Benchmark for Tb4SiBr6 (Pbam)

Volume
- calculated, r2SCAN+rVV10: 33.29 Å³/atom
- experiment: 33.25 Å³/atom (293 K, diffraction)